Simulation summary

Mg10Si3O18H4 (Pnn2, No. 34)
functional: vdW-DF3-opt2
effective isotropic shear modulus μ: 93.3 GPa
E_iso: 230 GPa
isotropic Poisson's ratio: 0.233
elastic stiffness c11: 267 GPa
elastic stiffness c12: 66.5 GPa
elastic stiffness c13: 91.3 GPa
measured: Mg10Si3O18H4 (superhydrous B, Pnnm): shear modulus = 96.99 GPa (Hill average of single-crystal elastic constants), Poisson's ratio = 0.24 (Hill average of single-crystal elastic constants)

L12 In3Tm
functional: PBE
lattice parameter a: 4.624 Å
measured: a = 4.455 Å (diffraction)

CoPS3 (C2/m, No. 12)
functional: r²SCANh
theoretical VBM–CBM gap: 2.28 eV

V2CaO6 (C2/m, No. 12)
functional: PBEsol
atomic volume: 14.8 Å³/atom